{"formula": "emplectite (BiCuS₂)", "case": "[100] axis strained uniaxially by +1.5%", "xc": "PBE", "lattice constant a [Å]": 6.389, "lattice constant b [Å]": 3.953, "lattice constant c [Å]": 14.38, "density [g/cm³]": 6.158, "mean distance to the nearest neighbour [Å]": 2.395, "shortest distance from Bi to its first shell of neighbours [Å]": 2.609, "observed": "BiCuS2 (Pnma): a = 6.141, b = 3.919, c = 14.524 Å (diffraction, on the paper's own axes); unstrained BiCuS2 (emplectite, Pnma): density 6.38 g/cm³ (298 K, specific gravity)"}
{"formula": "Pt₄SiGe₃", "sg": "#6", "case": "ε_biax = -0.5% in the (010) plane", "xc": "PBEsol", "lattice constant a [Å]": 5.680, "lattice constant b [Å]": 3.693, "lattice constant c [Å]": 6.027, "density [g/cm³]": 13.48, "mean distance to the nearest neighbour [Å]": 2.462, "shortest distance from Si to its first shell of neighbours [Å]": 2.398}
{"formula": "cubic perovskite lanthanum aluminum oxide", "case": "at 9 GPa", "xc": "LDA", "lattice constant a [Å]": 3.697, "density [g/cm³]": 7.029, "mean distance to the nearest neighbour [Å]": 2.002, "shortest distance from Al to another atom [Å]": 1.848, "observed": "LaAlO3 (cubic, Pm-3m) at ambient pressure: a = 3.792 Å (cubic cell); LaAlO3 (rhombohedral perovskite, R-3c) at ambient pressure: density 6.51 g/cm³"}
{"formula": "SnGeSe2", "sg": "R-3m", "case": "+3% biaxial strain in the (11-20) plane", "xc": "PBE", "lattice constant a [Å]": 4.209, "lattice constant c [Å]": 20.95, "density [g/cm³]": 5.549, "mean distance to the nearest neighbour [Å]": 2.910, "shortest distance from Ge to its first shell of neighbours [Å]": 2.873, "longest distance from Ge to its first shell of neighbours [Å]": 2.948}
{"formula": "zirconium digermanide", "sg": "#63", "case": "[100] axis strained uniaxially by +3.6%", "xc": "PBEsol", "lattice constant a [Å]": 3.929, "lattice constant b [Å]": 14.74, "lattice constant c [Å]": 3.729, "density [g/cm³]": 7.274, "mean distance to the nearest neighbour [Å]": 2.694, "shortest distance from Zr to its first shell of neighbours [Å]": 2.779, "observed": "ZrGe2 (Cmcm): a = 3.789, b = 14.975, c = 3.761 Å (cell quoted from the structure determination in Acta Cryst. 10, on the paper's own axes)"}
{"formula": "W₂SeTe₃", "sg": "#156", "case": "[112̄0] axis strained uniaxially by +2.4%", "xc": "rev-vdW-DF2", "lattice constant a [Å]": 3.495, "lattice constant c [Å]": 13.79, "density [g/cm³]": 9.307, "mean distance to the nearest neighbour [Å]": 2.676, "shortest distance from Se to its first shell of neighbours [Å]": 2.569, "longest distance from Se to its first shell of neighbours [Å]": 2.589}
{"formula": "baddeleyite (zirconium oxide)", "case": "[001] axis strained uniaxially by +1%", "xc": "LDA", "lattice constant a [Å]": 5.096, "lattice constant b [Å]": 5.170, "lattice constant c [Å]": 5.296, "density [g/cm³]": 5.951, "mean distance to the nearest neighbour [Å]": 2.072, "shortest distance from Zr to its first shell of neighbours [Å]": 2.039, "observed": "ZrO2 (P21/c): a = 5.147, b = 5.205, c = 5.319 Å (powder XRD, on the paper's own axes); unstrained ZrO2 (baddeleyite, P21/c): density 5.7 g/cm³ (specific gravity)"}
{"formula": "MoCr2Si6", "sg": "C222", "case": "-0.8% biaxial strain in the (001) plane", "xc": "PBE", "lattice constant a [Å]": 4.469, "lattice constant b [Å]": 7.693, "lattice constant c [Å]": 6.469, "density [g/cm³]": 5.503, "mean distance to the nearest neighbour [Å]": 2.483, "shortest distance from Si to its first shell of neighbours [Å]": 2.455}
{"formula": "CrDySmSi₂", "sg": "#12", "xc": "PBE", "lattice constant a [Å]": 10.95, "lattice constant b [Å]": 4.217, "lattice constant c [Å]": 10.24, "β of the conventional cell [°]": 119.1}
{"formula": "lisitsynite (KBSi₂O₆)", "case": "at 3 GPa", "xc": "r2SCAN", "lattice constant a [Å]": 4.625, "lattice constant b [Å]": 9.811, "lattice constant c [Å]": 10.32, "density [g/cm³]": 2.866, "mean distance to the nearest neighbour [Å]": 1.638, "shortest distance from K to its first shell of neighbours [Å]": 2.615, "observed": "KBSi2O6 (P212121): a = 4.704, b = 9.963, c = 10.435 Å (diffraction, on the paper's own axes)"}
{"formula": "CsCl-type caesium auride", "case": "at 4 GPa", "xc": "r2SCAN", "lattice constant a [Å]": 4.032, "density [g/cm³]": 8.359, "mean distance to the nearest neighbour [Å]": 3.492, "shortest distance from Cs to its first shell of neighbours [Å]": 3.492, "longest distance from Cs to its first shell of neighbours [Å]": 3.492, "change in volume [%]": -16.47, "observed": "CsAu (CsCl type, Pm-3m) at ambient pressure: density 7.065 g/cm³; CsAu (Pm-3m) at ambient pressure: a = 4.262 Å (diffraction)"}
{"formula": "Sr₃Ge₂As₄", "sg": "#14", "case": "ε_biax = -1% in the (001) plane", "xc": "PBEsol", "lattice constant a [Å]": 7.517, "lattice constant b [Å]": 18.23, "lattice constant c [Å]": 7.490, "density [g/cm³]": 4.918, "mean distance to the nearest neighbour [Å]": 2.660, "shortest distance from Sr to its first shell of neighbours [Å]": 3.087, "observed": "Sr3Ge2As4 (P21/c): a = 7.625, b = 18.514, c = 7.47 Å (diffraction structure determination, on the paper's own axes)"}
{"formula": "HgCd₅Te₆", "sg": "#12", "xc": "r2SCAN", "lattice constant a [Å]": 22.42, "lattice constant b [Å]": 4.308, "lattice constant c [Å]": 7.729, "density [g/cm³]": 7.162, "mean distance to the nearest neighbour [Å]": 2.860, "β of the conventional cell [°]": 108.3}
{"formula": "lead zirconate titanate 50/50", "sg": "#25", "case": "space group Pmm2 prior to optimization", "xc": "PBEsol", "lattice constant a [Å]": 4.012, "lattice constant b [Å]": 7.940, "lattice constant c [Å]": 4.264, "density [g/cm³]": 7.939, "mean distance to the nearest neighbour [Å]": 2.036, "shortest distance from Pb to another atom [Å]": 2.475}
{"formula": "HfZrSr₂O₆", "sg": "#38", "case": "at 2 GPa", "xc": "PBEsol", "lattice constant a [Å]": 8.191, "lattice constant b [Å]": 5.790, "lattice constant c [Å]": 5.820, "density [g/cm³]": 6.510, "mean distance to the nearest neighbour [Å]": 2.155, "mean distance from the Hf site to its 6 nearest neighbours [Å]": 2.048}
{"formula": "Pt3Cd3Sn2", "sg": "Pmm2", "xc": "PBEsol", "lattice constant a [Å]": 4.282, "lattice constant b [Å]": 6.039, "lattice constant c [Å]": 5.936, "density [g/cm³]": 12.55, "mean distance to the nearest neighbour [Å]": 2.791}
{"formula": "Ni₃PtSi₄", "sg": "#146", "case": "ε_biax = -3% in the (0001) plane", "xc": "PBE", "lattice constant a [Å]": 6.364, "lattice constant c [Å]": 8.320, "density [g/cm³]": 8.255, "mean distance to the nearest neighbour [Å]": 2.384, "shortest distance from Pt to its first shell of neighbours [Å]": 2.457, "longest distance from Pt to its first shell of neighbours [Å]": 2.868}
{"formula": "GaInP₂", "sg": "#156", "case": "[11̄00] axis strained uniaxially by -1%", "xc": "PBE", "lattice constant a [Å]": 4.026, "lattice constant c [Å]": 19.96, "density [g/cm³]": 4.356, "mean distance to the nearest neighbour [Å]": 2.445, "shortest distance from Ga to its first shell of neighbours [Å]": 2.376, "longest distance from Ga to its first shell of neighbours [Å]": 2.452}
{"formula": "SnCo₃PtS₂", "sg": "#166", "case": "[0001] axis strained uniaxially by -0.8%", "xc": "PBEsol", "lattice constant a [Å]": 5.190, "lattice constant c [Å]": 13.00, "density [g/cm³]": 9.112, "mean distance to the nearest neighbour [Å]": 2.271, "shortest distance from Co to its first shell of neighbours [Å]": 2.133, "longest distance from Co to its first shell of neighbours [Å]": 2.133}
{"formula": "Mo₈ZrHf₃", "sg": "#160", "case": "ε_biax = +1.6% in the (0001) plane", "xc": "PBEsol", "lattice constant a [Å]": 5.392, "lattice constant c [Å]": 25.57, "density [g/cm³]": 10.79, "mean distance to the nearest neighbour [Å]": 2.784, "shortest distance from Hf to its first shell of neighbours [Å]": 3.072, "longest distance from Hf to its first shell of neighbours [Å]": 3.289}
{"formula": "Mo3ReS5Se3", "sg": "P3m1", "xc": "PBE+D3(BJ)", "lattice constant a [Å]": 3.211, "lattice constant c [Å]": 24.43, "density [g/cm³]": 6.633, "mean distance to the nearest neighbour [Å]": 2.440, "shortest distance from Mo to its first shell of neighbours [Å]": 2.405, "longest distance from Mo to its first shell of neighbours [Å]": 2.523}
{"formula": "Hf4TiC5", "sg": "Immm", "case": "+1.6% biaxial strain in the (100) plane", "xc": "r2SCAN", "lattice constant a [Å]": 3.218, "lattice constant b [Å]": 4.658, "lattice constant c [Å]": 16.45, "density [g/cm³]": 11.07, "mean distance to the nearest neighbour [Å]": 2.289, "shortest distance from Hf to its first shell of neighbours [Å]": 2.281}
{"formula": "Sr3Co2O5Cl2", "sg": "I4/mmm", "case": "+2% biaxial strain in the (001) plane", "xc": "PBEsol", "lattice constant a [Å]": 3.877, "lattice constant c [Å]": 23.48, "density [g/cm³]": 5.003, "mean distance to the nearest neighbour [Å]": 2.247, "shortest distance from Co to its first shell of neighbours [Å]": 1.808, "longest distance from Co to its first shell of neighbours [Å]": 1.951, "observed": "unstrained Sr3Co2O5Cl2 (I4/mmm): a = 3.891, c = 23.875 Å (diffraction)"}
{"formula": "BiTi₃", "sg": "#194", "xc": "PBE", "lattice constant a [Å]": 6.002, "lattice constant c [Å]": 4.832, "density [g/cm³]": 7.769, "mean distance to the nearest neighbour [Å]": 2.885, "shortest distance from Ti to its first shell of neighbours [Å]": 2.846, "longest distance from Ti to its first shell of neighbours [Å]": 3.156}
{"formula": "potassium chlorostannate", "sg": "#14", "case": "ε_biax = +1.6% in the (010) plane", "xc": "r2SCAN", "lattice constant a [Å]": 7.179, "lattice constant b [Å]": 7.074, "lattice constant c [Å]": 12.39, "density [g/cm³]": 2.636, "mean distance to the nearest neighbour [Å]": 2.618, "shortest distance from Sn to its first shell of neighbours [Å]": 2.449, "observed": "K2SnCl6 (P21/c): a = 6.983, b = 7.012 Å (40 K, neutron powder diffraction, on the paper's own axes); unstrained K2SnCl6 (cubic, Fm-3m): density 2.71 g/cm³"}
{"formula": "HfSiC₂", "sg": "#156", "xc": "PBE", "lattice constant a [Å]": 3.316, "lattice constant c [Å]": 16.68, "density [g/cm³]": 7.228, "mean distance to the nearest neighbour [Å]": 1.995}
{"formula": "In2AlAsSb2", "sg": "Imm2", "xc": "PBE", "lattice constant a [Å]": 4.471, "lattice constant b [Å]": 4.511, "lattice constant c [Å]": 18.95, "density [g/cm³]": 4.996, "mean distance to the nearest neighbour [Å]": 2.706, "shortest distance from As to its first shell of neighbours [Å]": 2.577}
{"formula": "TiCrAlC", "sg": "P-3m1", "case": "+2% biaxial strain in the (0001) plane", "xc": "PBE", "lattice constant a [Å]": 3.022, "lattice constant c [Å]": 12.97, "density [g/cm³]": 4.496, "mean distance to the nearest neighbour [Å]": 2.209, "shortest distance from Cr to its first shell of neighbours [Å]": 2.008, "longest distance from Cr to its first shell of neighbours [Å]": 2.008}
{"formula": "In₄NiBa", "sg": "#51", "xc": "PBE", "lattice constant a [Å]": 8.638, "lattice constant b [Å]": 4.395, "lattice constant c [Å]": 8.236}
{"formula": "GaPtCa", "sg": "#62", "case": "[100] axis strained uniaxially by -2%", "xc": "r2SCAN", "lattice constant a [Å]": 6.951, "lattice constant b [Å]": 4.447, "lattice constant c [Å]": 7.627, "density [g/cm³]": 8.589, "mean distance to the nearest neighbour [Å]": 2.713, "shortest distance from Pt to its first shell of neighbours [Å]": 2.591, "observed": "GaPtCa (Pnma): a = 7.184, b = 4.429, c = 7.595 Å (diffraction, on the paper's own axes)"}
{"formula": "Ge2SSe", "sg": "Pmn21", "case": "at 1.5 GPa", "xc": "rVV10", "lattice constant a [Å]": 3.821, "lattice constant b [Å]": 10.80, "lattice constant c [Å]": 4.367, "density [g/cm³]": 4.724, "mean distance to the nearest neighbour [Å]": 2.531, "shortest distance from S to its first shell of neighbours [Å]": 2.466}
{"formula": "MgCu2O3", "sg": "Pmmn", "case": "+1.5% biaxial strain in the (001) plane", "xc": "PBEsol", "lattice constant a [Å]": 4.081, "lattice constant b [Å]": 9.458, "lattice constant c [Å]": 3.137, "density [g/cm³]": 5.468, "mean distance to the nearest neighbour [Å]": 1.927, "shortest distance from O to its first shell of neighbours [Å]": 1.887, "observed": "MgCu2O3 (Pmmn): a = 4, b = 9.35, c = 3.19 Å (diffraction, on the paper's own axes)"}